* C6H9N7O3 [P-1, No. 2]: r2SCAN+rVV10 average volume per atom 9 Å^3/atom; vs experimental value: volume = 9.78 Å³/atom (295 K, diffraction)
* antiperovskite Mn3ZnN [Pm-3m, No. 221]: DFT (r2SCAN) B_0 132 GPa
* LaCr2C2 [I4/mmm, No. 139]: DFT (r2SCAN) volume-normalized absorption cross section of a small nanosphere in water (400–700 nm) 19 μm²/μm³, volume-normalized absorption cross section of a small nanosphere in water (700–1350 nm) 5.0 μm²/μm³
* SrYPd4 [F-43m]: DFT (r2SCAN) ⟨V_Bader⟩(Sr) 17.1 Å^3, ⟨V_Bader⟩(Y) 16.4 Å^3, ⟨V_Bader⟩(Pd) 20.7 Å^3
* K2Cd2PuTe4 [C2/m, No. 12]: r2SCAN+rVV10 Pu spin moment magnitude (with SOC) 5.21 μB
* Ba3CeZrS6 [R-3c, No. 167]: r2SCAN+rVV10 net spin moment 0.0 μB/atom
* LiCa2FeN2 [P4_2/mnm, No. 136]: DFT (r2SCAN) energy above the convex hull 1 meV atom⁻¹, crystal binding energy relative to isolated atoms 4.09 eV/atom, density ρ 3.01 g/cm3
* Cs3NaSc2Cl9 [P-3m1, No. 164]: r2SCAN+rVV10 net spin moment 0.1 μB/atom